{"compound": "triclinic Li7Nb12N24", "space_group": "P-1, triclinic", "system": "constrained to the Li7Nb12O24 lattice", "method": "PBEsol", "DOS near EF (about ±0.4 eV) [states/eV per atom]": 0.262, "VRH shear modulus G [GPa]": 40.22, "Young's modulus (Voigt–Reuss–Hill average) [GPa]": 109.0, "VRH Poisson's ratio": 0.355, "polycrystalline longitudinal sound velocity [km/s]": 5.777, "transverse wave speed cT in a polycrystalline solid [km/s]": 2.735}
{"compound": "monoclinic Ca2Ag7AuP4", "space_group": "Pm, monoclinic", "system": "(001) plane strained biaxially by -1.2%", "method": "LDA", "DOS near EF (about ±0.4 eV) [states/eV per atom]": 0.184}
{"compound": "Pd8CuAuIn6", "space_group": "I4/mmm", "system": "-1.5% uniaxial strain along [100]", "method": "GAM", "DOS near EF (about ±0.4 eV) [states/eV per atom]": 0.333}
{"compound": "triclinic SrCaIrAuIn4", "space_group": "P1, triclinic", "method": "PBEsol", "DOS near EF (about ±0.4 eV) [states/eV per atom]": 0.463}
{"compound": "In2Al4N3As3", "space_group": "P3m1", "system": "on the lattice of Ga2Al4N3As3", "method": "TM", "DOS near EF (about ±0.4 eV) [states/eV per atom]": 0.095}
{"compound": "monoclinic Ba3HfZr2As6", "space_group": "C2/m, monoclinic", "system": "constrained to the Ba3HfZr2P6 lattice", "method": "LDA", "DOS near EF (about ±0.4 eV) [states/eV per atom]": 0.231}
{"compound": "monoclinic ordered Ag4Al1.5Ga1.5", "space_group": "Pm, monoclinic", "system": "Pm ordering, 58% unlike pairs", "method": "HSE12s", "DOS near EF (about ±0.4 eV) [states/eV per atom]": 0.245}
{"compound": "trigonal chromium(III) selenide (Cr2Se3)", "space_group": "P-31c, trigonal", "system": "(0001) plane strained biaxially by +3%", "method": "r2SCAN", "DOS near EF (about ±0.4 eV) [states/eV per atom]": 0.160, "spin polarization near EF [%]": 85.78, "highest spin magnetic moment among all atomic sites [Bohr magnetons]": 3.244, "ΔE vs. the undeformed cell [meV/atom]": 14.16, "half-trace of the in-plane stress tensor (compression negative) [GPa]": 3.628, "measured": "unstrained Cr2Se3 (R-3): ordered moment 2.6 μB (for Cr, 6.5 K, quoted from the magnetic structure study of Adachi et al.)"}
{"compound": "Ba2CaScTi2O9", "space_group": "P-3m1", "method": "mBEEF", "DOS near EF (about ±0.4 eV) [states/eV per atom]": 0.498}
{"compound": "monoclinic ordered Zr0.5Ti1.5CoNiGe2", "space_group": "Pm, monoclinic", "system": "P = 3 GPa", "method": "r2SCAN+rVV10", "DOS near EF (about ±0.4 eV) [states/eV per atom]": 0.672}
{"compound": "tetragonal uranium diantimonide (USb2)", "space_group": "P4/nmm, tetragonal", "method": "r2SCAN", "remark": "doubtful: the cells may be in different spin or electronic states, so their differences needn't come from the stated change", "DOS near EF (about ±0.4 eV) [states/eV per atom]": 1.368, "highest spin magnetic moment among all atomic sites [Bohr magnetons]": 2.108, "measured": "ordered moment 1.9 μB (ZrSiS type, for U)"}
{"compound": "orthorhombic Sc7Ni2Te2", "space_group": "Imm2, orthorhombic", "method": "AM05", "DOS near EF (about ±0.4 eV) [states/eV per atom]": 0.969}
{"compound": "monoclinic TiNi3", "space_group": "P21/m, monoclinic", "method": "r2SCAN", "DOS near EF (about ±0.4 eV) [states/eV per atom]": 0.846}
{"compound": "La4Cu4As3P", "space_group": "Imm2", "method": "PBEsol", "DOS near EF (about ±0.4 eV) [states/eV per atom]": 0.622}
{"compound": "triclinic Cu3AgAl3", "space_group": "P1, triclinic", "system": "P1 ordering, 50% unlike pairs", "method": "vdW-DF2", "DOS near EF (about ±0.4 eV) [states/eV per atom]": 0.304}
{"compound": "tetragonal Ti2NbMo5", "space_group": "P42/mmc, tetragonal", "method": "SOGGA11", "DOS near EF (about ±0.4 eV) [states/eV per atom]": 0.970}
{"compound": "ZrNbSe3Te", "space_group": "Pm", "system": "+3% biaxial strain in the (001) plane", "method": "r2SCAN", "DOS near EF (about ±0.4 eV) [states/eV per atom]": 0.565}
{"compound": "trigonal Hf10In6N", "space_group": "P-31m, trigonal", "method": "PBEsol", "DOS near EF (about ±0.4 eV) [states/eV per atom]": 0.749}
{"compound": "rhombohedral Pd3NiSn2Sb6", "space_group": "R-3, rhombohedral", "system": "(10-10) plane strained biaxially by +1%", "method": "BEEF-vdW", "DOS near EF (about ±0.4 eV) [states/eV per atom]": 0.439}
{"compound": "monoclinic Ag5BiO5", "space_group": "C2/m, monoclinic", "system": "(001) plane strained biaxially by +0.8%", "method": "BLYP", "DOS near EF (about ±0.4 eV) [states/eV per atom]": 0.386}
{"compound": "Ba3Sr2CaPd3Ag3", "space_group": "C2", "system": "+1% biaxial strain in the (100) plane", "method": "r2SCAN", "DOS near EF (about ±0.4 eV) [states/eV per atom]": 0.484, "ΔE vs. the undeformed cell [meV/atom]": 1.161, "half-trace of the in-plane stress tensor (compression negative) [GPa]": 0.587}
{"compound": "tetragonal Mn5Ge3", "space_group": "I4/mcm, tetragonal", "method": "PBEsol", "DOS near EF (about ±0.4 eV) [states/eV per atom]": 1.054, "spin polarization near EF [%]": 18.72, "highest spin magnetic moment among all atomic sites [Bohr magnetons]": 2.138, "measured": "Mn5Ge3 (hexagonal D8_8 (Mn5Si3 type), P63/mcm): ordered moment 2.82 μB (single crystal, for Mn, 2 K, isothermal dc magnetization)"}
{"compound": "trigonal Ta3WTi2C6", "space_group": "P-3m1, trigonal", "system": "uniaxial strain ∥ [11-20]: +1%", "method": "r2SCAN+rVV10", "DOS near EF (about ±0.4 eV) [states/eV per atom]": 0.316, "ΔE vs. the undeformed cell [meV/atom]": 1.688, "uniaxial stress σ (positive in tension) [GPa]": 4.970}
{"compound": "monoclinic Ag3Ga2BiSe6", "space_group": "C2/m, monoclinic", "system": "constrained to the Ag3InGa2Se6 lattice", "method": "r2SCAN", "DOS near EF (about ±0.4 eV) [states/eV per atom]": 0.093}